{"compound": "rutile platinum dioxide", "method": "PBEsol", "remark": "without LO-TO splitting", "highest optical phonon frequency at Γ [1/cm]": 738, "experiment": "PtO2 (α, P-3m1): highest zone-centre phonon = 560 cm⁻¹ (Eg, highest of Raman-active modes only, Raman scattering)"}
{"compound": "rock-salt LiBr", "space_group": "Fm-3m", "system": "at 10 GPa", "method": "PBEsol", "remark": "without LO-TO splitting", "highest optical phonon frequency at Γ [1/cm]": 311, "experiment": "LiBr (Fm-3m): highest zone-centre phonon = 171 cm⁻¹ (film, 295 K, far-infrared transmission minimum)"}